Formula, Space group, System, Theory, Remark, Highest zone-center phonon [cm-1], measured
delafossite CuInO₂, R-3m, -1% uniaxial strain along [1-100], PBEsol, without LO-TO splitting, 657, "unstrained CuInO2 (3-layer polytype, R-3m): highest zone-centre phonon 678 cm⁻¹ (powder, Raman)"
In2S2Se, R-3m, -, rev-vdW-DF2, without LO-TO splitting, 273, -
Cu₅Si, Amm2, -, PET-MAD-S 1.6 (machine-learned potential), without LO-TO splitting, 291, -
Ti₃MoGa₂, Cmmm, -, SevenNet-l3i5 (machine-learned potential), without LO-TO splitting, 262, -
MgHg4Zn2Se7, Imm2, -, SevenNet-l3i5+D3(BJ) (machine-learned potential), without LO-TO splitting, 291, -
Pb₃Zn₅S₆Se₂, P3m1, -, PET-MAD-S 1.6 (machine-learned potential), without LO-TO splitting, 316, -
Al₂B₂N₃As, R3m, -, PET-OMAD-S (machine-learned potential), without LO-TO splitting, 1055, -
Y₂PN₂, I4/mmm, -, MACE-MPA-0 (machine-learned potential), without LO-TO splitting, 430, -
In₄Ga₂Se₅S, P3m1, -, PET-MAD-S 1.6+D3(BJ) (machine-learned potential), without LO-TO splitting, 289, -
MnAuNiAl, Pmmm, -, PET-OMat-S (machine-learned potential), not the ground state; without LO-TO splitting, 308, -
LuOs₂Ge₂, I4/mmm, -, MACE-MPA-0 (machine-learned potential), without LO-TO splitting, 270, -
BaIr2Ga5, Immm, -, MACE-MPA-0 (machine-learned potential), without LO-TO splitting, 312, -